compound  space group  lab value  method  volume [Å³/atom]
PdO₂  No. 58  -  r²SCAN  10.4
ZrNbSn  No. 139  -  GGA-PBEsol  20.6
Y₆N₅  No. 12  -  r²SCAN  16.2
Sr₃Rh₂O₇  No. 60  -  r²SCAN  13.1
HoTiTaO₆  No. 14  -  r²SCAN  11.6
Pb₄SnTeS₄  No. 160  -  HSE06+D3  26.2
Na₂UTe₂O₁₀  No. 12  -  r²SCAN+rVV10  13.6
NaBeMnF₅  No. 15  -  r²SCAN+U  12.2
La₄Te₂Br₃  No. 164  -  optB86b-vdW  32.6
C₂H₄N₄  No. 9  volume 10.35 Å³/atom (296 K, diffraction)  r²SCAN  10.3
Zr₄SiAs  No. 26  -  r²SCAN  19.9
Ba₂Rh₅Sn₄  No. 69  -  r²SCAN  23.0
ScHf₅N₆  No. 166  -  r²SCAN  11.6
TiCo₄Ga₃  No. 139  -  r²SCAN  12.0
GdI3  C2/m  -  r²SCAN+rVV10  43.4
Ba₇In₃O₂  No. 139  -  r²SCAN  36.2
YCrO₄F  No. 12  -  r²SCAN  14.9
Cu2CdSnTe2S2  C2  -  r²SCAN+rVV10  25.0
TiV₃O₉  No. 14  -  r²SCAN+U  12.9
tetragonal CsPb2Cl5  I4/mcm  volume 30.19 Å³/atom (223 K, diffraction)  r²SCAN+rVV10  29.6
Ra2La2O5  Cmce  -  HSE06  18.1
Ag₁₆Ga₈Al₈Se₃₁S  No. 1  -  HSEsol  23.9
Ca₃SnV₄(PO₄)₈  No. 8  -  r²SCAN+U  12.2
Sc₂CS  No. 166  -  HSE06  15.2